* HfSnO4 (space group P-421m): r2SCAN volume 12 Å³ per atom
* CsInCdBr6 (space group P312): mBEEF volume 40 Å³ per atom
* Ca1 Cr1 Mn1 P2 (space group I-4m2): r2SCAN (remark: doubtful: it relaxed to a cell whose proportions differ from the given one's by over 8%) volume 17 Å³ per atom
* Sr2BiO2 (space group I4/mmm): PBEsol volume 23 Å³ per atom
* Al1 Ge5 Ni4 Ru2 (space group I4/mmm): r2SCAN volume 13 Å³ per atom
* ordered Al0.75Ga0.25 (space group Pm-3m): SCAN volume 16 Å³ per atom
* Co1 Si1 V1 (space group F-43m): r2SCAN volume 13 Å³ per atom; vs experiment: Co1 Si1 V1 (Pnma): volume 12.23 Å³/atom (293 K, diffraction)
* Ag2CdSnSe2S2 (space group Pm): HISS volume 26 Å³ per atom
* As2 Sr1 Zn2 (space group I4/mmm): BEEF-vdW volume 23 Å³ per atom
* ordered HgS0.2Se0.6Te0.2 (space group Imm2): Stillinger-Weber (force field) volume 29 Å³ per atom
* ordered In0.25Ga0.75P (space group P3m1), biaxially strained by -3.6% in the (10-10) plane: HSE06 volume 21 Å³ per atom
* wurtzite-kesterite Ag2ZnSnS4, biaxially strained by +0.75% in the (001) plane: r2SCAN volume 23 Å³ per atom
* Lu1 O3 Y1 (space group Pnma): r2SCAN volume 13 Å³ per atom
* Ga4NP2As (space group I-42m): PET-OMat-S (machine-learned potential) volume 19 Å³ per atom
* Pt2 W1 (space group I4/mmm): LDA volume 15 Å³ per atom
* Cd1 Sn1 Te2 (space group P3m1): rVV10 volume 38 Å³ per atom
* Cu4 V3 (space group P6/mmm): r2SCAN volume 13 Å³ per atom
* Lu1 Mg1 Ni2 P2 (space group P-3m1): r2SCAN volume 15 Å³ per atom
* ordered Na0.5Rb0.5Au (space group P4/mmm): OFR2 volume 26 Å³ per atom
* Ge4Sn (space group R3m): PBEsol volume 25 Å³ per atom
* zincblende InSb (space group F-43m): PET-MAD-S 1.6 (machine-learned potential) volume 35 Å³ per atom; vs experiment: volume 33.85 Å³/atom (diffraction)
* Ba2SrRuO6 (space group I4/m), -1% biaxial strain in the (001) plane: PBEsol (remark: not the ground state) volume 15 Å³ per atom
* ordered LiI0.25Cl0.25Br0.5 (space group I-4): r²SCAN+D3(BJ)-ATM volume 25 Å³ per atom
* B1 Ni1 (space group Cmcm): r2SCAN volume 8 Å³ per atom; vs experiment: volume 8.02 Å³/atom (diffraction)
* Mo5 V3 (space group P4/mmm), biaxially strained by -1% in the (001) plane: SG4 volume 14 Å³ per atom
* Cu1 Ga1 Hg2 S3 Te1 (space group P1): PBEsol volume 24 Å³ per atom
* F1 S1 Y1 (space group Pnma), biaxially strained by -3% in the (001) plane: r²SCAN+D3(BJ) volume 19 Å³ per atom; vs experiment: unstrained F1 S1 Y1 (P63/mmc): volume 19.75 Å³/atom (diffraction)
* C54-TiSi2, +1.2% strain applied along the [001] axis: PET-OMat-S (machine-learned potential) volume 14 Å³ per atom; vs experiment: unstrained TiSi2 (Fddd): volume 14.14 Å³/atom (diffraction)
* ordered Hg0.5Zn0.5Se (space group Pmc2_1): HSE06 volume 26 Å³ per atom
* η-AuSn4 (space group Ccce), biaxially strained by -1.6% in the (010) plane: AM05 volume 25 Å³ per atom; vs experiment: unstrained AuSn4 (Aea2): volume 24.84 Å³/atom (diffraction)
* Ag2 Al3 (space group P-3m1): HSE06 volume 18 Å³ per atom
* LaPd2Al (space group R-3m): MS2 volume 20 Å³ per atom